Simulation summary

| compound | space group | observed | functional | remark | result |
|---|---|---|---|---|---|
| CuAu$_5$Al$_4$ | Immm | - | DFT (r2SCAN) | - | DOS(E$_F$) (with SOC) 0.23 per eV per atom |
| V$_6$CrGa | Amm2 | - | DFT (r2SCAN) | - | unscreened plasma frequency 2.67 eV; RMS Fermi velocity 1.79 ×10⁵ m/s; λ × ρ$_0$ 13.9 ×10⁻¹⁶ Ω m²; minimum plasma frequency 2.26 eV; Drude plasma energy (maximum over directions) 3.34 eV; ρλ along the most favorable axis 9.38 ×10⁻¹⁶ Ω m² |
| TiNb$_4$Al | P2$_1$/m | - | DFT (r2SCAN) | - | heat of formation -0.1 eV/atom |
| Na$_2$TlCaF$_8$ | Pmmm | - | DFT (r2SCAN) | - | heat of formation -2.7 eV/atom |
| C$_4$H$_6$CdO$_2$S$_4$ | C2/c | - | r2SCAN+rVV10 | - | elastic stiffness constant C$_{46}$ 2.1 GPa |
| InU3O10 | P-1 | - | hybrid DFT (HSE06) | - | calculated electronic band gap 2.7 eV |
| Mg$_2$RuSi | P6$_3$/mmc | - | DFT (r2SCAN) | metallic, and in good metals electrons carry most of the heat | Pugh's ratio B/G 1.89; longitudinal wave speed c$_L$ 6.18 km/s; shear wave velocity 3.45 km/s; average sound speed v$_{avg}$ 3.84 km/s; θ$_{Debye}$ 446 K; lower limit of lattice thermal conductivity 1.1 W/m-K |
| FeNi$_2$ | Cmcm | FeNi2 (alloy, Fm-3m): saturation moment per atom = 1.444 μB (2 K, SQUID) | DFT (r2SCAN) | - | magnetic moment per atom 1.4 μB/atom |